{"formula": "orthorhombic TaTiSi4", "sg": "F222", "xc": "WC", "density of states N(E) averaged over approximately EF ± 0.2 eV [states/eV per atom]": 0.262}
{"formula": "hexagonal MoTaSe2Te2", "sg": "P-6m2", "case": "-2.4% axial strain in the [1-100] direction", "xc": "rev-vdW-DF2", "cell length a [angstrom]": 3.428, "lattice constant c [angstrom]": 13.54, "ρ_calc [g/cm^3]": 8.195, "mean NN distance [angstrom]": 2.653, "shortest Mo nearest-neighbour distance [angstrom]": 2.712, "longest Mo bond length in the first coordination shell [angstrom]": 2.728}
{"formula": "MgO", "xc": "rVV10", "Hill shear modulus [GPa]": 118.7, "VRH-averaged elastic modulus E [GPa]": 282.4, "isotropic Poisson ratio (VRH)": 0.190, "measured": "shear modulus = 130.3 GPa (rock salt, single crystal, 300 K, Brillouin light scattering with XRD), Young's modulus = 320 GPa (cubic), Poisson's ratio = 0.18 (298 K)"}
{"formula": "monoclinic ReMo3S4Te4", "sg": "Pm", "case": "+2.4% isotropic strain within the (001) plane", "xc": "DFT-LDA", "density of states N(E) averaged over approximately EF ± 0.4 eV [states/eV per atom]": 0.409}
{"formula": "rhombohedral TlAuNBi", "sg": "R3m", "case": "external pressure of 3 GPa", "xc": "DFT (r2SCAN)", "density of states at the Fermi level [states/eV per atom]": 0.610, "Fermi velocity averaged over the Fermi surface [10⁵ m/s]": 7.256}
{"formula": "ZrTaSi2", "sg": "Immm", "xc": "DFT (PBEsol)", "average volume per atom [Å³ per atom]": 16.4}
{"formula": "trigonal Al2SrSi2", "sg": "P-3m1", "xc": "DFT (PBEsol)", "formation energy per atom [eV/atom]": -0.30}
{"formula": "BaSrTi2O6", "sg": "Fm-3m", "case": "+1% uniaxial strain along [110], other dimensions held", "xc": "DFT (PBE)", "strain energy per atom [meV per atom]": 1.145, "stress along the uniaxial loading direction (positive for tension) [GPa]": 3.034}
{"formula": "HfRh3", "sg": "Pm-3m", "case": "at 4 GPa", "xc": "SCAN", "density of states N(E) averaged over approximately EF ± 0.2 eV [states/eV per atom]": 0.746, "Fermi velocity averaged over the Fermi surface [10⁵ m/s]": 4.844}
{"formula": "trigonal NbPbAsO6", "sg": "P312", "xc": "MACE-MPA-0 (machine-learned potential)", "average volume per atom [Å³ per atom]": 14.3}
{"formula": "hexagonal GaIr2Sb", "sg": "P-6m2", "xc": "DFT (PBE)", "lowest zone-center optical phonon frequency (negative if imaginary) [cm-1]": 86.75}
{"formula": "Ti4GeSi3", "sg": "R3", "xc": "vdW-DF-C09", "average volume per atom [Å³ per atom]": 15.3}
{"formula": "cubic Ga2Cr3C", "sg": "P4132", "xc": "DFT (PBE)", "largest on-site spin moment [μB]": 1.160}
{"formula": "trigonal TaNb2CN2", "sg": "P3m1", "xc": "DFT (PBE)", "average volume per atom [Å³ per atom]": 11.1}
{"formula": "trigonal SnVS2Se2", "sg": "P3m1", "case": "+1.5% isotropic strain within the (0001) plane", "xc": "DFT-LDA", "magnetization M [μ_B/atom]": 0.17}
{"formula": "monoclinic TaGeSi", "sg": "P2", "case": "external pressure of 8 GPa", "xc": "DFT (r2SCAN)", "average volume per atom [Å³ per atom]": 14.7}
{"formula": "orthorhombic PdTi martensite", "case": "uniaxial strain ∥ [010]: +4.5%, transverse dimensions constant", "xc": "PET-MAD-S 1.6 (machine-learned potential)", "strain energy per atom [meV per atom]": 20.98, "stress along the uniaxial loading direction (positive for tension) [GPa]": 8.696}
{"formula": "cubic CoMo", "sg": "Pm-3m", "xc": "DFT (PBEsol)", "remark": "not the ground state; without LO-TO splitting", "highest Γ-point phonon frequency [cm-1]": 143}
{"formula": "rhombohedral LaZn2SbO6", "sg": "R-3", "xc": "DFT (PBEsol)", "lowest zone-center optical phonon frequency (negative if imaginary) [cm-1]": 96.94, "orientationally averaged electronic relative permittivity εr,∞": 4.110, "directionally averaged long-wavelength refractive index": 2.027, "signed birefringence (nε − nω)": -0.040}
{"formula": "orthorhombic GeSi3O8", "sg": "Cmmm", "case": "+0.8% isotropic strain within the (001) plane", "xc": "rev-vdW-DF2", "orientationally averaged effective hole mass (harmonic average) [m_0]": 1.354}
{"formula": "rhombohedral Al2AsSb", "sg": "R3m", "xc": "DFT-LDA", "calculated bandgap energy [eV]": 0.50}
{"formula": "zincblende ZnS", "case": "+2% axial strain in the [111] direction", "xc": "revPBE+D3(BJ)", "strain energy per atom [meV per atom]": 3.013, "stress along the uniaxial loading direction (positive for tension) [GPa]": 2.494}
{"formula": "wurtzite SiC", "case": "+0.75% isotropic strain within the (10-10) plane", "xc": "CHGNet 0.3.0 (machine-learned potential)", "strain energy per atom [meV per atom]": 0.914, "average of the two in-plane principal stresses (tension taken as positive) [GPa]": 1.925}
{"formula": "orthorhombic Mo3SnS8", "sg": "Imm2", "xc": "PBE+D3(BJ)", "formation energy per atom [eV/atom]": -0.66}